DFT results

Crystal & Space group & Functional & Result & experiment \\
\hline
rhombohedral GeAs & R3̄m & HSE & calculated band gap 0.0 eV & GeAs (monoclinic layered, C2/m): band gap 0.8 eV (single crystal, 77 K, scanning tunnelling spectroscopy) \\
hexagonal Mg₁₅Si & P6̄m2 & r²SCAN & field gradient Vzz (Si) 0.53 ×10²¹ V/m²; field gradient's asymmetry (Si) 0.00 & - \\
triclinic CuAl₂Se₃S & P1 & r²SCAN & electrons per atom (filled shells, Cu 3d) 9.6; band centre from the Fermi level (filled shells, Cu 3d) -2.11 eV; electrons per atom (filled shells, Al 3p) 1.6; electrons per atom (filled shells, Se 4p) 4.6; band centre from the Fermi level (filled shells, Se 4p) -2.51 eV; electrons per atom (filled shells, S 3p) 4.8 & - \\
tetragonal NbMnPd₆ & P4/mmm & r²SCAN & states at the Fermi level 0.25 per eV per atom & - \\